monoclinic MgSnO$_{3}$ (magnesium metastannate) [P2$_{1}$/m, no. 11], biaxially strained by +3% in the (001) plane / SOGGA11-X / computed band gap 5.32 eV [expt.: MgSnO3 (phase not stated): optical gap = 3.38 eV (film, direct allowed, spray-deposited from 1:1 Mg:Sn solution, annealed at 500 C, Tauc plot)]
monoclinic Nb$_{2}$Se$_{5}$ [C2/m, no. 12] / HSE06 hybrid DFT / computed band gap 0.00 eV
trigonal ordered Mg$_{0.25}$Zn$_{0.75}$O [P3m1, no. 156], uniaxially strained by +1.5% along [0001] / HSE06 hybrid DFT / computed band gap 2.88 eV [expt.: Mg0.25Zn0.75O (alloy, wurtzite, P63mc): band gap = 3.8 eV (film, 300 K, optical absorption)]
tetragonal ordered Cd$_{0.8}$Hg$_{0.2}$S [I-4m2, no. 119] / CAM-B3LYP / computed band gap 4.19 eV
rhombohedral ordered Mg$_{0.25}$Zn$_{0.75}$S$_{0.5}$Se$_{0.5}$ [R3m, no. 160], uniaxially strained by -0.5% along [0001] / HSE06 hybrid DFT / computed band gap 2.67 eV
Na2SiGeH6 [Pm] / HSE06 hybrid DFT / computed band gap 3.10 eV
monoclinic CuHg$_{2}$InS$_{4}$ [Cm, no. 8], lattice fixed to that of CuHg$_{2}$InSe$_{4}$ / DFT-LDA / computed band gap 0.00 eV
TiMo3C2N2 [P-3m1] / DFT-LDA / computed band gap 0.00 eV
monoclinic BaPtAlIn [Cm, no. 8] / optB88-vdW / computed band gap 0.00 eV
InGaAlAs3 [P3m1], -3% uniaxial strain along [0001] / HSE06 hybrid DFT / computed band gap 1.07 eV
AgIrS2 [R-3m] / r²SCAN0 / computed band gap 2.66 eV
YAl2CNO [R-3m], on the lattice of ScAl2CNO / HSE06 hybrid DFT / computed band gap 0.78 eV